First-principles data

formula & symmetry & system & functional & remark & result & measured \\
\hline
tetragonal AgCuIn2Se4 & I-4 & - & r²SCAN & - & lattice constant a 5.945 Å; lattice constant c 11.88 Å; density 5.669 g/cm³; mean distance to the nearest neighbour 2.502 Å; shortest distance from Ag to its first shell of neighbours 2.641 Å; longest distance from Ag to its first shell of neighbours 2.641 Å & - \\
cubic Y2Sc6N & Fm-3m & - & PBEsol & - & resistivity at 300 K 97 μΩ cm & - \\
AgBC4P4 & P-43m & - & PBEsol & - & formation energy 1.1 eV per atom & - \\
rhombohedral NiB4 & R-3m & -2% biaxial strain parallel to (0001) & r²SCAN & - & density of states within about 0.2 eV of the Fermi level 0.147 states/eV per atom; energy relative to the unstrained cell 7.837 meV/atom; mean in-plane stress, positive in tension -8.721 GPa & - \\
orthorhombic W2TaAl3 & Cmmm & - & PET-OMat-S (machine-learned potential) & - & formation energy -0.1 eV per atom & - \\
tetragonal iridium monoboride (IrB) & P4/nmm & - & AM05 & - & volume 10 Å³ per atom & - \\
tetragonal YTiRh2 & P4/mmm & - & vdW-DF-cx & - & formation energy -0.8 eV per atom & - \\
orthorhombic Li2AgPSe2S2 & Fmm2 & - & PBEsol & - & hole mass (harmonic mean over directions) 0.981 m_e; shear modulus (Hill average) 12.04 GPa; Young's modulus (Hill average) 32.73 GPa; highest zone-centre vibration of the computed cell 492.1 cm⁻¹; energy of mixing from Li2AgPS4 and Li2AgPSe4 in the I-42m structure 4.633 meV/atom; Poisson's ratio (Hill average) 0.359 & - \\
tetragonal dicobalt boride (Co2B) & I4/mcm & at p = 8 GPa & r²SCAN & - & lattice constant a 4.882 Å; lattice constant c 4.211 Å; density 8.517 g/cm³; mean distance to the nearest neighbour 2.099 Å; mean distance from the Co site to its 15 nearest neighbours 2.430 Å & Co2B (C16 (CuAl2 type), I4/mcm) at ambient pressure: a = 5.012, c = 4.22 Å; Co2B (tetragonal, I4/mcm) at ambient pressure: density = 8.05 g/cm³ \\
tetragonal Ca2CuAuN & P4/mmm & - & PBEsol & - & elastic constant C33 201.6 GPa; elastic constant C44 36.21 GPa; Drude plasma energy (mean over directions) 4.368 eV; Drude plasma energy (along c) 5.719 eV; resistivity times mean free path, ρλ (mean over directions) 15.32 10⁻¹⁶ Ω m²; resistivity times mean free path, ρλ (in the basal plane) 22.26 10⁻¹⁶ Ω m² & - \\
rhombohedral magnesium carbodiimide (MgCN2) & R-3m & - & MS2 & - & calculated band gap 4.2 eV & - \\
Cs2AuCl & R-3m & - & SevenNet-0 (machine-learned potential) & - & elastic constant C44 5.84 GPa; Poisson's ratio (Hill average) 0.373; longitudinal speed of sound in a polycrystal 1.835 km/s; transverse speed of sound in a polycrystal 0.826 km/s; elastic Debye temperature 76.09 K & - \\
tetragonal perovskite lead titanium oxide & - & uniaxial strain ε = -2.4% along [100] & AM05 & - & volume 13 Å³ per atom & unstrained PbTiO3 (P4mm): volume = 12.62 Å³/atom (298 K, diffraction) \\
tetragonal Bi3O4Br & P4/mmm & - & r²SCAN & - & hole mass (harmonic mean over directions) 3.096 m_e & - \\
tetragonal Au2ZnGeS4 & I-42m & in the unit cell of Ag2ZnGeS4 & PBEsol & - & lowest optical phonon at the zone centre (negative if imaginary) -43.46 cm⁻¹ & - \\
WPt4 & I4/m & - & MACE-MPA-0 (machine-learned potential) & - & volume 16 Å³ per atom & - \\
Ba2Ag5BiSe2S4 & C2/m & - & HSE06 & - & calculated band gap 1.7 eV & - \\
orthorhombic Zr4PtCu & Cmmm & - & PBEsol & - & formation energy -0.4 eV per atom & - \\
tetragonal MoNi2Cu & P4/mmm & - & PET-OMat-S (machine-learned potential) & - & shear modulus (Hill average) 79.48 GPa; Young's modulus (Hill average) 208.9 GPa; elastic constant C11 317.1 GPa; elastic constant C12 100.9 GPa; elastic constant C13 156.5 GPa; elastic constant C33 231.1 GPa & - \\
orthorhombic In3PAs2 & Cmc2_1 & - & GFN1-xTB (tight binding) & - & lowest optical phonon at the zone centre (negative if imaginary) 25.39 cm⁻¹ & - \\
orthorhombic monobromosilane (SiH3Br) & Cmc2_1 & at p = 1 GPa & GW (G0W0 from PBE) & - & calculated band gap 7.2 eV & - \\
thortveitite-type indium pyrosilicate & - & uniaxial strain ε = -2% along [001] & HSE06 & - & lowest optical phonon at the zone centre (negative if imaginary) 109.0 cm⁻¹ & - \\
trigonal ZrSnPtS6 & P3m1 & - & HSE06+D3(BJ) & - & mean electron effective mass 0.56 electron masses & - \\
orthorhombic SrCaPd2Au8 & Imm2 & - & r²SCAN & - & bulk modulus 113 GPa & - \\
Al4N2AsSb & Pmm2 & - & PET-OMAD-S (machine-learned potential) & doubtful: it relaxed to a cell whose proportions differ from the given one's by over 8% & formation energy -0.5 eV per atom & - \\
RaCu2Cl6 & Immm & on the lattice of RaAg2Cl6 & PBEsol & - & mean distance to the nearest neighbour 2.395 Å; mean distance from the Cu site to its 6 nearest neighbours 2.551 Å & - \\
orthorhombic GeNb3C3Sn & Pmm2 & +0.5% biaxial strain parallel to (001) & HSE06 & - & calculated band gap 0.0 eV & - \\
hexagonal SrGa2P2 & P6_3/mmc & - & r²SCANh & - & calculated band gap 0.8 eV & - \\
tetragonal ScPd4AlGa2 & P4/mmm & - & MACE-MPA-0 (machine-learned potential) & doubtful: it relaxed to a cell whose proportions differ from the given one's by over 8%; without LO-TO splitting & highest zone-center phonon frequency 253 cm⁻¹ & - \\
rhombohedral ZrNb3C3 & R3m & at p = 1.5 GPa & PET-OMat-S (machine-learned potential) & - & volume 13 Å³ per atom & - \\
Ruddlesden-Popper Sr2MnO4 & - & +2.4% biaxial strain parallel to (100) & r²SCAN & not the ground state; without LO-TO splitting & highest zone-center phonon frequency 518 cm⁻¹ & - \\
monoclinic In2Al2N3As & Pm & - & HSE06 & - & formation energy -0.2 eV per atom & - \\